PtS (P42/m), -1% biaxial strain in the (100) plane
functional: PET-OMAD-S (machine-learned potential)
cell volume per atom: 16.7 Å^3/atom
experimental value: unstrained PtS (P42/mmc): volume = 18.36 Å³/atom (diffraction)

Y4Ag3Zn (P4/mmm), +1% biaxial strain in the (001) plane
functional: r²SCAN
(001) out-of-plane strain: -1.056 %

triclinic C16H4Cl4N4 (P-1)
functional: TASK
computed band gap E_g: 1.89 eV

monoclinic intermetallic Ni3Co2 (C2/c)
functional: BEEF-vdW
remark: doubtful: it includes the strain energy of another functional's geometry
ΔH_f: 0.02 eV per atom

trigonal AlGa3Se3Te (P3m1), at 2 GPa
functional: rev-vdW-DF2
cell volume per atom: 24.9 Å^3/atom

RbZn2I5 (C2)
functional: SCAN
hole effective mass m_h* harmonically averaged over directions: 1.091 m_e

OsNiF6 (R-3)
functional: PBEsol+U
density of electronic states g(E) within roughly 0.2 eV on either side of the Fermi level: 0.754 states/eV per atom
spin polarization around the Fermi energy: -100 %
highest spin moment of any atom: 1.851 μB

Ba2TcSe4 (I4/mmm), +1.2% biaxial strain in the (100) plane
functional: PBEsol
cell volume per atom: 27.4 Å^3/atom

CaAu4In2Sn (R-3m)
functional: WC
density of electronic states g(E) within roughly 0.2 eV on either side of the Fermi level: 0.359 states/eV per atom

Li (I4/mmm)
functional: r²SCAN
density of electronic states g(E) within roughly 0.2 eV on either side of the Fermi level: 0.459 states/eV per atom
average band velocity magnitude at E_F: 8.784 10⁵ m/s
Voigt–Reuss–Hill shear modulus: 5.39 GPa
polycrystalline Young's modulus (Hill): 14.22 GPa
c11: 24.76 GPa
c12: 2.67 GPa
experimental value: Li (Im-3m): shear modulus = 4.24 GPa; Li (bcc, Im-3m): Young's modulus = 11.5 GPa

rhombohedral titanium selenide TiSe2 (R-3m)
functional: r²SCAN+rVV10
cell volume per atom: 22.4 Å^3/atom
experimental value: TiSe2 (P-3m1): volume = 21.80 Å³/atom (diffraction)

monoclinic As4LaSc3Se4 (Pm)
functional: M06
computed minimum direct energy gap: 1.658 eV

tetragonal intermetallic TaPd (P4/mmm)
functional: r²SCAN
density of electronic states g(E) within roughly 0.2 eV on either side of the Fermi level: 0.732 states/eV per atom
average band velocity magnitude at E_F: 5.491 10⁵ m/s
Voigt–Reuss–Hill shear modulus: 78.10 GPa
polycrystalline Young's modulus (Hill): 209.7 GPa
c11: 400.0 GPa
c12: 109.9 GPa

IrPtCo3Al5 (P4mm)
functional: r²SCAN
mass per unit volume: 9.387 g/cm^3
mean nearest-neighbour (NN) spacing: 2.503 angstrom
a-axis lattice constant: 2.846 angstrom
lattice parameter c: 15.26 angstrom
mean bond length between the Co site and its 14 nearest neighbours: 2.635 angstrom

Fe5Sn (Cmmm)
functional: r²SCAN
remark: doubtful: it includes the strain energy of another functional's geometry
ΔH_f: 0.13 eV per atom

rhombohedral chromium titanium niobium nitride CrTi2NbN4 (R3m)
functional: r²SCAN
magnetic moment: 0.29 Bohr magnetons per atom